IrRe3 (space group Pm-3m) by PET-OMat-S (machine-learned potential) => volume 15 Å³ per atom
SrAg2GeS4 (space group Pmn2_1) by PET-OMat-S+D3(BJ) (machine-learned potential) (remark: doubtful: it relaxed to a cell whose proportions differ from the given one's by over 8%) => volume 23 Å³ per atom
IrGa4Al (space group I4/mcm), -3.6% biaxial strain in the (001) plane by N12 => volume 15 Å³ per atom
A15 V3Co, +2% uniaxial strain along [110] by r2SCAN => volume 12 Å³ per atom
K2CO3 (potassium carbonate) (space group P2_1/m) by r2SCAN => volume 16 Å³ per atom [experimental value: K2CO3 (P21/c): volume = 15.71 Å³/atom (diffraction)]
MnV5B8 (space group C2), -1% biaxial strain in the (100) plane by PET-OMat-S (machine-learned potential) => volume 8 Å³ per atom
Co5Ga6 (space group Immm), +2% uniaxial strain along [100] by r2SCAN => volume 12 Å³ per atom
InGa2Al2P5 (space group C222_1) by r2SCAN => volume 21 Å³ per atom